| formula | symmetry | system | theory | remark | result | experimental value |
|---|---|---|---|---|---|---|
| ScFe4Au | No. 216 | - | r2SCAN | without LO-TO splitting | highest-frequency Γ mode without LO–TO splitting 343 1/cm | - |
| LaNbO4 | I41/a | -1.5% uniaxial strain along [001] | GW (G0W0@HSE06) | - | theoretical smallest valence-to-conduction band gap at the same k-point 6.474 eV | unstrained LaNbO4 (monoclinic fergusonite, C2/c): band gap 4.35 eV (powder, UV-vis diffuse reflectance) |
| ZrNbAl4 | No. 216 | -0.5% isotropic strain within the (001) plane | PET-OMat-S (machine-learned potential) | - | wavenumber of the lowest-lying optical phonon at the Brillouin zone centre (negative if imaginary) 136.2 1/cm | - |
| CaInAlCl6 | No. 149 | - | LDA | - | G_VRH 6.99 GPa; Young's modulus (Voigt–Reuss–Hill average) 19.05 GPa; C11 45.88 GPa; C12 32.13 GPa; C13 18.45 GPa; C33 18.83 GPa | - |
| Ga2AlNP2 | No. 119 | -1.5% uniaxial deformation along [001] | PET-OMAD-S+D3(BJ) (machine-learned potential) | - | E(ε) − E(0) 1.029 meV per atom; σ (uniaxial, tension positive) -1.304 GPa | - |
| ZrSi4C5 | P3m1 | - | r2SCAN | - | electron effective mass m* 0.70 m₀ | - |
| Cd3HgSeTe3 | R3m | - | HISS | - | theoretical smallest valence-to-conduction band gap at the same k-point 1.164 eV; mh* (harmonic average over directions) 0.204 m₀; G_VRH 16.64 GPa; Young's modulus (Voigt–Reuss–Hill average) 44.53 GPa; C11 72.93 GPa; C12 34.59 GPa | - |
| Ba2IrCu | No. 160 | -1.5% isotropic strain within the (0001) plane | HSE06 | - | mean atomic volume 34.8 Å³/atom | - |
| TiIrRhAl6 | No. 99 | - | MS-PBEl | - | ΔEf -0.46 eV atom⁻¹ | - |
| ScAl2N3 | No. 187 | +0.75% uniaxial deformation along [1-100] | PBEsol | without LO-TO splitting | highest-frequency Γ mode without LO–TO splitting 772 1/cm | - |
| barium sulfite | No. 11 | fixed BaSeO3 cell | HSE06 | - | theoretical smallest valence-to-conduction band gap at the same k-point 5.932 eV | - |
| Pd2In | No. 160 | - | LDA (VWN) | doubtful | Fermi-surface average of vF 6.216 10⁵ m/s | - |
| Na2ThSnS4 | No. 10 | - | MGGAC | - | mh* (harmonic average over directions) 0.767 m₀ | - |
| Ga3AlAs2P2 | Pmm2 | - | HSE06 | - | theoretical smallest valence-to-conduction band gap at the same k-point 2.113 eV | - |
| CdAlAsSe | No. 160 | -3% equibiaxial strain in (0001), other strain components zero | LDA | - | theoretical smallest valence-to-conduction band gap at the same k-point 0.974 eV | - |
| dimolybdenum carbide | No. 166 | - | GAM | - | ΔEf 0.19 eV atom⁻¹ | Mo2C (phase not stated): formation enthalpy -11 kcal/mol (298 K, combustion calorimetry) |